First-principles data

* MoWTe3Se, isolated sheet: PBEsol formation energy per atom -0.3 eV atom⁻¹
* ThSbTe (P4/nmm, #129), neutral Th vacancy (V_Th), 24 atoms per supercell, pure elements as reference: r²SCAN formation energy E_f 2.0 eV
* LiAgCl2 (R3m), (11-20) surface, 4.0 Å film: r²SCAN electron affinity (EA) 2.7 eV
* α-quartz GeO2 (P3121), neutral Cu interstitial, 27-atom cell: PBEsol (remark: doubtful) maximum displacement of a host atom from its unrelaxed position 0.199 angstrom
* niobium sulfide NbS2, neutral Nb vacancy (V_Nb) in a sheet, 36 atoms per supercell: revPBE (remark: doubtful: the average over energy may be far from the value at the Fermi level itself, and can even change the other way) electronic density of states near the Fermi level (within about 0.4 eV) 0.642 states/eV per atom
* 4H-GaSe, isolated sheet, 3-layer: rev-vdW-DF2 ionization potential 5.5 eV [experiment: GaSe (P-6m2): ionisation energy 5.4 eV (ultraviolet photoemission in ultrahigh vacuum)]
* intermetallic FeNi3ZnAl3 (P4mm, #99), (110) face, 8.3 Å thick: PBE total magnetic moment per atom 0.1 μB/atom
* cubic Ag2O (Pn-3m), (111) surface, 5.6 Å film: r²SCAN computed band gap Eg 0.8 eV [experiment: bulk Ag2O (Pn-3m): band gap 1.2 eV (approximate value)]
* gallium scandium oxide GaScO3 (Cm, #8), neutral O vacancy (V_O) (next to 1 Ga and 2 Sc), 30 atoms per supercell, pure elements as reference: SevenNet-l3i5 (machine-learned potential) formation energy E_f 5.7 eV
* intermetallic HfBiZn (P4/mmm, #123), (110) face, 6.8 Å thick: PBE (remark: doubtful: it includes the strain energy of another functional's geometry) surface energy 0.8 J/m^2
* Sc4S3Se3, isolated sheet: r²SCAN electron affinity (EA) 5.0 eV
* intermetallic NbMo2 (P-3m1, #164), (0001) face, 5.6 Å thick: rVV10 work function φ 4.1 eV